Calculated properties

Within PBE, CaCdZn2O4 (Amm2, #38) is found to have a theoretical density of 4.660 g/cc, an average nearest-neighbor distance of 2.058 Å, a unit-cell edge length a of 3.481 Å, a unit cell dimension b of 8.078 Å, a lattice parameter c of 8.799 Å and an average nearest-neighbor distance at the 4-coordinate Ca site of 2.240 Å.

In6Ga6TeS2Se9 (P31m, #157) (biaxial ε_∥ = +3.6%, (0001) plane) was studied in PBE+D3(BJ), where its cell volume per atom equals 28 Å³ per atom.

ZrNiSi2 (Pmn2_1, #31) (biaxial ε_∥ = +1.6%, (001) plane) was studied in LDA, where its DOS near E_F (about ±0.2 eV) equals 0.265 states/eV per atom, its E_strained − E_unstrained equals 6.922 meV per atom and its avg. in-plane stress (+ = tension) equals 5.051 GPa.

Within PET-MAD-S 1.6 (machine-learned potential), InAl5As2Sb4 (P3m1, #156) is found to have a lowest zone-center optical phonon frequency (negative if imaginary) of 31.85 cm⁻¹.

Measurements on SiO2 (P42/mnm) find an optical gap of 8.75 eV (single crystal, 290 K, optical absorption threshold). rutile-type silica was studied in GW (G0W0@PBE), where its theoretical band gap equals 7.8 eV.

Within PET-OMat-S (machine-learned potential), a nanosheet of aluminum bromide (using the IrBr3 cell parameters) (remark: without LO-TO splitting) is found to have a highest optical phonon frequency at Γ of 387 cm⁻¹.

Within HSE06@PBE, Ca2SrP2O8 (R-3m) (+3.6% uniaxial strain along [0001]) is found to have a theoretical band gap of 7.3 eV.

Within PET-MAD-S 1.6 (machine-learned potential), W2MoO9 (Cmmm, #65) is found to have a cell volume per atom of 15 Å³ per atom.

TbYNi4 (F-43m, #216) (biaxial ε_∥ = +2%, (001) plane) was studied in PET-OMat-S (machine-learned potential), where its cell volume per atom equals 16 Å³ per atom.

Experimentally, unstrained NiPS3 (monoclinic layered honeycomb, C2/m) has an ordered moment of 1.05 μB (for Ni, quoted from earlier experiment). nickel phosphorus trisulfide (C2/m, #12) (uniaxially strained by +1% along [100], zero transverse strain) was studied in LDA, where its maximum atom-resolved spin moment equals 0.898 μ_B.

Experiment gives unstrained InTe (tetragonal, I4/mcm) a density of 6.29 g/cm³. Within PBE+D3(BJ), indium monotelluride (C2/m, #12) (biaxial ε_∥ = +0.75%, (001) plane) is found to have a unit-cell edge length a of 12.47 Å, a unit cell dimension b of 4.490 Å, a lattice parameter c of 4.651 Å, a theoretical density of 6.591 g/cc, an average nearest-neighbor distance of 2.888 Å and a minimum first-shell distance around Te of 2.909 Å.

Within LDA, LaBiAl2O6 (I-42m) (+0.75% uniaxial strain along [100]) is found to have an electron effective mass m* of 0.27 m_e.

Within r2SCAN, Cu3TaTe4 (P-43m) (remark: without LO-TO splitting) is found to have a highest optical phonon frequency at Γ of 224 cm⁻¹.

Within PBEsol, Ba2SnTiO6 (P4mm, #99) (remark: doubtful: it includes the strain energy of another functional's geometry) is found to have a ΔH_f of -2.7 eV atom⁻¹.

AgCuAu2Sn2 (Cmcm, #63) was studied in PBE, where its ΔH_f equals -0.1 eV atom⁻¹.

Within r2SCANh, a nanosheet of indium(III) chloride is found to have an electron affinity (EA) of 3.9 eV.

Within HSE06@PBE, SnGeSSe3 (P3m1) (-0.8% biaxial strain in the (0001) plane) is found to have a theoretical smallest direct gap of 1.103 eV.

Within PBE, Co2ZnSn (P4/mmm) (spins ferromagnetic) is found to have a cell volume per atom of 14 Å³ per atom.

SrCaCo2O4 (I4/mmm, #139) (biaxial ε_∥ = +1.5%, (110) plane) was studied in PBE, where its DOS near E_F (about ±0.2 eV) equals 0.659 states/eV per atom, its spin polarization near E_F equals -74.89 %, its maximum atom-resolved spin moment equals 1.774 μ_B, its E_strained − E_unstrained equals 2.880 meV per atom and its avg. in-plane stress (+ = tension) equals 2.535 GPa.

Ba2ZrTiO6 (P4/mmm, #123) (+2.4% [001] uniaxial strain) was studied in rigid-ion Morse (force field), where its E_strained − E_unstrained equals 5.676 meV per atom and its uniaxial tensile stress (negative in compression) equals 5.287 GPa.

Experiment gives NiSi2 (Fm-3m) at ambient pressure a volume of 13.17 Å³/atom (diffraction). Within PBEsol, nickel disilicide (Fm-3m, #225) (pressurized to 12 GPa) is found to have a cell volume per atom of 12 Å³ per atom.

Within PBEsol, Sr3LaTaAl3O12 (Amm2, #38) (-1.6% [100] uniaxial strain) is found to have a DOS near E_F (about ±0.4 eV) of 0.252 states/eV per atom, an E_strained − E_unstrained of 2.551 meV per atom and a uniaxial tensile stress (negative in compression) of -4.473 GPa.

Within PBEsol, SnSi3 (R3m, #160) (+0.5% [11-20] uniaxial strain) is found to have an average lateral strain of -0.113 %.

AgCuAu (I4mm, #107) (pressurized to 16 GPa) was studied in r2SCAN, where its DOS near E_F (about ±0.2 eV) equals 0.266 states/eV per atom and its Fermi-surface average of v_F equals 11.40 10⁵ m/s.

Ag4CuAl5 (P-6m2, #187) was studied in r2SCAN+rVV10, where its DOS near E_F (about ±0.2 eV) equals 0.216 states/eV per atom.

PbSc2ZrO6 (P2_1/c, #14) (using the CaSc2ZrO6 cell parameters) was studied in HSE06, where its theoretical band gap equals 2.1 eV.

Within r2SCAN, Mg2Pb2As3P (R3m, #160) is found to have a density of states at the Fermi level of 0.053 states/eV per atom.

Ba3ZrTi2O9 (Amm2, #38) (biaxial ε_∥ = +1%, (001) plane) was studied in rigid-ion Morse (force field) (remark: doubtful), where its E_strained − E_unstrained equals 2.844 meV per atom and its avg. in-plane stress (+ = tension) equals 3.320 GPa.

Within r2SCAN, chalcopyrite magnesium silicon nitride (I-42d, #122) (biaxial ε_∥ = -3.6%, (001) plane) is found to have a lowest zone-center optical phonon frequency (negative if imaginary) of 316.3 cm⁻¹.

Within PBE, NaHgHBr2 (Pmmm, #47) (pressurized to 5 GPa) is found to have a theoretical band gap of 0.0 eV.

Within PBE+D3, BaCaF4 (R-3m, #166) is found to have a hole effective mass m_h* harmonically averaged over directions of 3.528 m_e.

Within CHGNet 0.3.0 (machine-learned potential), Si2CGe (Cm) (+2% biaxial strain in the (001) plane) is found to have a cell volume per atom of 15 Å³ per atom.